{"formula": "PdCo3Ge2Si2", "sg": "Pm", "xc": "rev-vdW-DF2", "mean density of states in a window of roughly ±0.2 eV centred on E_F [states/eV per atom]": 0.405}
{"formula": "Hf4SeS3Te4", "case": "sheet, -1% biaxial strain in its plane", "xc": "DFT-PBEsol", "mean density of states in a window of roughly ±0.2 eV centred on E_F [states/eV per atom]": 0.226, "E_strain [meV/atom]": 2.369, "mean in-plane stress (σ_xx + σ_yy)/2 (negative in compression) [N/m]": -0.655}
{"formula": "HfZrTiTe₆", "sg": "P3m1", "case": "+1.5% equibiaxial strain in (0001)", "xc": "optB88-vdW", "mean density of states in a window of roughly ±0.2 eV centred on E_F [states/eV per atom]": 0.338, "E_strain [meV/atom]": 3.789, "mean biaxial stress (tension positive) [GPa]": 1.317}
{"formula": "TlSrHg₂", "sg": "Fm-3m", "xc": "DFT-PBEsol", "mean density of states in a window of roughly ±0.2 eV centred on E_F [states/eV per atom]": 0.505, "average v_F [10⁵ m/s]": 8.796}
{"formula": "PtAuSn8", "sg": "C222", "xc": "DFT (r2SCAN)", "remark": "doubtful", "mean density of states in a window of roughly ±0.2 eV centred on E_F [states/eV per atom]": 0.399}
{"formula": "MnPtTe₂", "sg": "Pmma", "case": "ε_[100] = +2%, uniaxial", "xc": "DFT (r2SCAN)", "remark": "doubtful: it relaxed to a cell whose proportions differ from the given one's by over 8%", "mean density of states in a window of roughly ±0.2 eV centred on E_F [states/eV per atom]": 0.537, "degree of spin polarisation around E_F [%]": -3.58, "maximum spin magnetic moment on a single atom [μB]": 4.270, "E_strain [meV/atom]": 0.393, "uniaxial stress (tension positive) [GPa]": 0.345}
{"formula": "CoNi₃", "sg": "Cmmm", "case": "-2% equibiaxial strain in (001)", "xc": "DFT-PBEsol", "mean density of states in a window of roughly ±0.2 eV centred on E_F [states/eV per atom]": 1.331, "average v_F [10⁵ m/s]": 2.524, "degree of spin polarisation around E_F [%]": -77.55, "maximum spin magnetic moment on a single atom [μB]": 1.730, "E_strain [meV/atom]": 13.16, "mean biaxial stress (tension positive) [GPa]": -9.799, "lab value": "unstrained CoNi3 (alloy, Fm-3m): ordered moment 1.9 μB (for Co, neutron diffuse scattering)"}
{"formula": "TiNbGe₂Si₂", "sg": "F222", "case": "ε_[010] = +2%, uniaxial", "xc": "DFT-PBEsol", "mean density of states in a window of roughly ±0.2 eV centred on E_F [states/eV per atom]": 0.293, "E_strain [meV/atom]": 5.238, "uniaxial stress (tension positive) [GPa]": 5.425}
{"formula": "LiCdIn₂", "sg": "F-43m", "xc": "DFT (LDA)", "remark": "doubtful", "mean density of states in a window of roughly ±0.2 eV centred on E_F [states/eV per atom]": 0.462, "average v_F [10⁵ m/s]": 10.01}
{"formula": "WTiO4", "sg": "Cmmm", "case": "-2% biaxial strain in the (010) plane", "xc": "DFT-PBE", "mean density of states in a window of roughly ±0.2 eV centred on E_F [states/eV per atom]": 0.579, "E_strain [meV/atom]": 18.17, "mean biaxial stress (tension positive) [GPa]": -13.39}
{"formula": "nickel disilicide (NiSi₂)", "sg": "Fm-3m", "case": "at 3 GPa", "xc": "DFT-PBEsol", "mean density of states in a window of roughly ±0.2 eV centred on E_F [states/eV per atom]": 0.291, "average v_F [10⁵ m/s]": 6.523}
{"formula": "Ta2VCN2", "sg": "Amm2", "xc": "r²SCAN+rVV10", "mean density of states in a window of roughly ±0.2 eV centred on E_F [states/eV per atom]": 0.182}
{"formula": "CoAg", "sg": "R-3m", "xc": "DFT-PBE", "mean density of states in a window of roughly ±0.2 eV centred on E_F [states/eV per atom]": 0.985, "average v_F [10⁵ m/s]": 3.558, "degree of spin polarisation around E_F [%]": -69.48, "maximum spin magnetic moment on a single atom [μB]": 1.793, "energy difference ΔE with respect to the Cmmm phase [meV/atom]": -47.32}
{"formula": "Co", "sg": "Fm-3m", "xc": "DFT (r2SCAN)", "mean density of states in a window of roughly ±0.2 eV centred on E_F [states/eV per atom]": 0.645, "average v_F [10⁵ m/s]": 5.418, "degree of spin polarisation around E_F [%]": -60.98, "maximum spin magnetic moment on a single atom [μB]": 1.896, "lab value": "Co (cubic close-packed (fcc), nanocrystalline, Fm-3m): ordered moment 1.8 μB (film, 21.6 nm, for Co, 300 K, SQUID magnetometry)"}
{"formula": "NiPt", "sg": "R-3m", "xc": "DFT (LDA)", "mean density of states in a window of roughly ±0.2 eV centred on E_F [states/eV per atom]": 1.586, "average v_F [10⁵ m/s]": 3.248, "degree of spin polarisation around E_F [%]": -53.49, "maximum spin magnetic moment on a single atom [μB]": 0.694, "lab value": "Ni0.5Pt0.5 (alloy, Fm-3m): ordered moment 0.28 μB (for Ni, magnetic diffuse neutron scattering)"}
{"formula": "Ru₃Cu", "sg": "P-6m2", "xc": "DFT (r2SCAN)", "mean density of states in a window of roughly ±0.2 eV centred on E_F [states/eV per atom]": 0.697, "average v_F [10⁵ m/s]": 5.348}
{"formula": "NbMoN₂", "sg": "P-6m2", "case": "[0001]–[1-100] shear strain: +6.75%", "xc": "DFT-PBE", "mean density of states in a window of roughly ±0.2 eV centred on E_F [states/eV per atom]": 0.418, "E_strain [meV/atom]": 37.85, "stress in shear [GPa]": 16.97}
{"formula": "Ag₅InSnSb", "sg": "Pmm2", "xc": "PW91", "mean density of states in a window of roughly ±0.2 eV centred on E_F [states/eV per atom]": 0.330}
{"formula": "Ca₂LaCP", "sg": "P4mm", "case": "at 2 GPa", "xc": "TPSS", "mean density of states in a window of roughly ±0.2 eV centred on E_F [states/eV per atom]": 0.095}
{"formula": "LaPd₂In", "sg": "P6₃/mmc", "case": "at 4 GPa", "xc": "DFT-PBEsol", "remark": "doubtful: the average over energy may be far from the value at the Fermi level itself, and can even change the other way", "mean density of states in a window of roughly ±0.2 eV centred on E_F [states/eV per atom]": 0.512}
{"formula": "R8 Ge", "sg": "R-3", "xc": "DFT (LDA)", "mean density of states in a window of roughly ±0.2 eV centred on E_F [states/eV per atom]": 0.110}
{"formula": "GeSiCSn", "sg": "R3m", "case": "uniaxial ε_[0001] = +2%, ε_⊥ = 0", "xc": "rSCAN", "mean density of states in a window of roughly ±0.2 eV centred on E_F [states/eV per atom]": 0.033}
{"formula": "TiCoCuAl", "sg": "P4mm", "xc": "DFT-PBE", "mean density of states in a window of roughly ±0.2 eV centred on E_F [states/eV per atom]": 0.733, "average v_F [10⁵ m/s]": 2.854}
{"formula": "LaRu₂P₂", "sg": "I4/mmm", "xc": "DFT-PBE", "mean density of states in a window of roughly ±0.2 eV centred on E_F [states/eV per atom]": 0.459}
{"formula": "MoReSe₃Te", "sg": "P3m1", "case": "at 6 GPa", "xc": "rev-vdW-DF2", "mean density of states in a window of roughly ±0.2 eV centred on E_F [states/eV per atom]": 0.558, "degree of spin polarisation around E_F [%]": 6.96, "maximum spin magnetic moment on a single atom [μB]": 0.223}
{"formula": "LuAg₂", "sg": "I4/mmm", "case": "cell parameters taken from ScAg₂", "xc": "DFT-PBEsol", "mean density of states in a window of roughly ±0.2 eV centred on E_F [states/eV per atom]": 0.321, "average v_F [10⁵ m/s]": 6.720, "orientationally averaged unscreened plasma frequency [eV]": 5.072, "basal-plane Drude plasma energy ħω_p [eV]": 5.318, "intraband plasma frequency ω_p (E ∥ c) [eV]": 4.542, "orientationally averaged ρλ figure of merit [10⁻¹⁶ Ω m²]": 15.05}
{"formula": "MnFeCo3Ni3", "sg": "R-3m", "case": "+1.5% biaxial strain in the (0001) plane", "xc": "DFT-PBEsol", "mean density of states in a window of roughly ±0.2 eV centred on E_F [states/eV per atom]": 1.201, "degree of spin polarisation around E_F [%]": -17.58, "maximum spin magnetic moment on a single atom [μB]": 2.746, "mean biaxial stress (tension positive) [GPa]": 6.558}
{"formula": "CuCo₇", "sg": "P4/mmm", "case": "-1% equibiaxial strain in (001)", "xc": "DFT-PBE", "mean density of states in a window of roughly ±0.2 eV centred on E_F [states/eV per atom]": 1.133, "degree of spin polarisation around E_F [%]": -72.97, "maximum spin magnetic moment on a single atom [μB]": 1.654, "E_strain [meV/atom]": 1.589, "mean biaxial stress (tension positive) [GPa]": -2.347}
{"formula": "NiFe", "sg": "P4/nmm", "case": "+1% equibiaxial strain in (110)", "xc": "DFT-PBE", "mean density of states in a window of roughly ±0.2 eV centred on E_F [states/eV per atom]": 0.908, "average v_F [10⁵ m/s]": 3.055, "degree of spin polarisation around E_F [%]": -54.49, "maximum spin magnetic moment on a single atom [μB]": 2.633, "E_strain [meV/atom]": 0.836, "mean biaxial stress (tension positive) [GPa]": 1.198, "lab value": "unstrained Fe0.5Ni0.5 (alloy, Fm-3m): ordered moment 2.6 μB (for Fe, neutron diffraction and magnetometry)"}
{"formula": "Ge₂PbSiN₄", "sg": "I-4", "xc": "DFT-PBE", "mean density of states in a window of roughly ±0.2 eV centred on E_F [states/eV per atom]": 0.042}
{"formula": "tin antimonide (SnSb)", "sg": "Pmna", "xc": "DFT-PBEsol", "remark": "doubtful: the k-mesh, or the interpolation on it, may be too coarse", "mean density of states in a window of roughly ±0.2 eV centred on E_F [states/eV per atom]": 0.503}
{"formula": "ordered W₀.₂₅Mo₀.₇₅Co", "sg": "P-6m2", "xc": "DFT-PBE", "mean density of states in a window of roughly ±0.2 eV centred on E_F [states/eV per atom]": 1.068, "degree of spin polarisation around E_F [%]": -17.18, "maximum spin magnetic moment on a single atom [μB]": 0.545}